Calculated properties

When ZnSnF6 [R-3] is calculated with r²SCAN, the volume is 13.3 Å^3/atom. Experiment gives it a volume of 13.55 Å³/atom (diffraction). We ran rMS-RPBEl on Au2Zn3 [R-3m] (with the lattice vectors of Pd2Zn3) and found that its theoretical electronic band gap is 0.00 eV. When In3NP2 [C222] is calculated with GGA-PBEsol, the enthalpy of formation is -0.03 eV atom⁻¹. We ran GGA-PBEsol on Li2MgGeTe4 [I-4] ((001) biaxial strain, ε∥ = +2%, ε⊥ = 0) and found that its theoretical direct gap Eg,dir is 1.310 eV. When Ga3AlAs3Sb [R3m] is calculated with r²SCAN, the frequency of the lowest Γ-point optical mode (negative values denote imaginary frequencies) is 45.47 cm^-1, the isotropic average of the lattice thermal conductivity tensor at 300 K is 26.96 W/m·K, the lattice contribution to the thermal conductivity normal to the c axis at 300 K is 31.19 W/m·K and the isotopically pure lattice thermal conductivity κ_pure at 300 K, averaged over x, y and z is 27.50 W/m·K. We ran PET-MAD-S 1.6+D3(BJ) (machine-learned potential) on K2ThSnSe3S [Pm] and found that its enthalpy of formation is -1.57 eV atom⁻¹. We ran r²SCAN on CdV4GaC2 [P-6m2] and found that its e-ph resistivity at 300 K (I ∥ ab) is 32.65 micro-ohm cm, its c-axis electron-phonon resistivity at 300 K is 137.6 micro-ohm cm, its dimensionless electron–phonon coupling λel-ph is 0.335 and its conduction-electron mean free path at 300 K is 5.736 nm. We ran r²SCAN on Zr4AuSnC2 [P-6m2] and found that its volume is 17.6 Å^3/atom. We ran HSE on ScLaCuGa [F-43m] and found that its frequency of the lowest Γ-point optical mode (negative values denote imaginary frequencies) is 71.35 cm^-1. We ran r²SCAN on PbCdSnS3 [P3m1] and found that its cell parameter a is 4.070 angstrom, its cell length c is 9.944 angstrom, its crystal density is 6.222 g/cm³ and its average nearest-neighbor distance is 2.841 angstrom. We ran r²SCAN on CrC [Fm-3m] ((110) plane strained biaxially by -1.6%) and found that its volume is 8.7 Å^3/atom. We ran OFR2 on CaIrP [P-6m2] and found that its electronic density of states near the Fermi level (within about 0.2 eV) is 0.653 states/eV per atom and its mean magnitude of the group velocity on the Fermi surface is 5.131 10⁵ m/s. We ran GFN1-xTB (tight binding) on Ag2ZnI4 [P-42m] (remark: without LO-TO splitting) and found that its highest Γ-point phonon frequency is 156 cm^-1. We ran GGA-PBEsol on Cr7Ge [Pm-3] (remark: without LO-TO splitting) and found that its highest Γ-point phonon frequency is 325 cm^-1. When beta-Sn [I41/amd] (-1% uniaxial strain along [001]) is calculated with DFT-LDA, the electronic density of states near the Fermi level (within about 0.2 eV) is 0.487 states/eV per atom, the mean magnitude of the group velocity on the Fermi surface is 12.53 10⁵ m/s, the strain energy per atom is 0.680 meV per atom and the uniaxial stress σ (positive in tension) is -0.774 GPa. When TaNi4Ga [F-43m] is calculated with PET-OMat-S (machine-learned potential), the frequency of the lowest Γ-point optical mode (negative values denote imaginary frequencies) is -72.35 cm^-1. We ran r²SCAN on Y2CuIn [P4/mmm] and found that its crystal density is 6.238 g/cm³, its average nearest-neighbor distance is 3.082 angstrom, its cell parameter a is 3.547 angstrom, its cell length c is 7.534 angstrom and its average distance from the Cu site to its 8 nearest neighbors is 3.023 angstrom. When CsZnSb [P-6m2] is calculated with r²SCAN, the enthalpy of formation is -0.51 eV atom⁻¹. We ran r²SCAN on cubic perovskite SrFeO3 [Pm-3m] ((110) plane strained biaxially by +3%) and found that its crystal density is 5.436 g/cm³, its average nearest-neighbor distance is 2.083 angstrom, its distance from oxygen to the closest atom in its first coordination shell is 1.927 angstrom, its longest O–X distance (X = first-shell neighbor) is 1.971 angstrom and its strain along the (110) plane normal is -1.683 %. In the lab, unstrained SrFeO3 (perovskite, Pm-3m) shows a density of 5.488 g/cm³ (from unit-cell volume). When chalcopyrite ZnSnN2 [I-42d] is calculated with GGA-PBEsol, the frequency of the lowest Γ-point optical mode (negative values denote imaginary frequencies) is 136.8 cm^-1. When Sc2S [P4/nmm] is calculated with RPA@r²SCAN (remark: doubtful: it includes the strain energy of another functional's geometry), the enthalpy of formation is -1.39 eV atom⁻¹. When BeCu2GeTe4 [I-42m] is calculated with GGA-PBEsol, the frequency of the lowest Γ-point optical mode (negative values denote imaginary frequencies) is 58.57 cm^-1. We ran r²SCAN on TiCuGe [P4/nmm] and found that its product of resistivity and electron mean free path along the c direction is 11.88 10⁻¹⁶ Ω m². When Ca2S3O3 [C2] is calculated with r²SCAN+D3(BJ)-ATM, the hole conductivity effective mass (directional harmonic mean) is 0.830 m0 and the maximum zone-centre phonon frequency ω_max of the modelled cell is 802.1 cm^-1. We ran rVV10 on ScNb4Cu [P4/mmm] and found that its volume is 18.2 Å^3/atom. We ran GGA-PBEsol on Cs3AgAuI [I4/mmm] and found that its polycrystalline longitudinal elastic wave velocity vl is 1.947 km s⁻¹, its transverse sound velocity vt of the polycrystalline aggregate is 1.121 km s⁻¹ and its θD from the mean sound velocity is 107.7 K. When Sc4Zr2Bi2ON [I4/mmm] is calculated with DFT-LDA, the enthalpy of formation is -1.34 eV atom⁻¹. We ran OFR2 on ZrTiSe2Te2 [P3m1] and found that its electronic density of states near the Fermi level (within about 0.2 eV) is 0.309 states/eV per atom. We ran GGA-PBEsol on NbPdGe [I4/mmm] and found that its B0 is 196 GPa. When wurtzite CdS ([1-100] axis strained uniaxially by -1%) is calculated with PET-OMat-S (machine-learned potential), the volume is 26.1 Å^3/atom. When unstrained CdS (P63mc) is measured, the volume is 25.12 Å³/atom (diffraction). We ran GGA-PBEsol on AgGaTeS [I212121] and found that its volume is 25.0 Å^3/atom. We ran DFT-LDA on Pb2CdTeO6 [Fm-3m] and found that its theoretical electronic band gap is 1.61 eV.